Benchmark for CsNdTe2 (R-3m)

Volume: calculated: HSE06 42.04 Å³/atom; PBEsol 40.05 Å³/atom; vdW-DF-cx 40.25 Å³/atom; PBE 42.4 Å³/atom; r²SCAN+rVV10 41.11 Å³/atom; r²SCAN 42.14 Å³/atom; MACE-MPA-0 (machine-learned potential) 42.85 Å³/atom | expt.: 40.78 Å³/atom (diffraction)
Lattice constant a: calculated: PBEsol 4.594 Å | expt.: 4.614 Å (single crystal, single-crystal X-ray diffraction)
Lattice constant c: calculated: PBEsol 26.3 Å | expt.: 26.539 Å (single crystal, single-crystal X-ray diffraction)